First-principles data

| Crystal | Symmetry | Case | Method | Result | experiment |
|---|---|---|---|---|---|
| trigonal TiSiC2 | P3m1 | scandium-for-titanium substitution (Sc_Ti) (site 1 of 3), 1 in every 9 substituted | DFT (PBEsol) | unit-cell edge length a 3.187 Å; unit-cell edge length c 15.97 Å; average distance from the dopant site to its 4 nearest neighbors 2.158 Å; relative change in volume per atom 1.091 % | - |
| orthorhombic indium(I) bromide (InBr) | Cmcm | - | rev-vdW-DF2 | unit-cell edge length a 4.508 Å; lattice constant b 12.34 Å; unit-cell edge length c 4.630 Å | a = 4.46, b = 12.39, c = 4.73 Å (diffraction, on the paper's own axes) |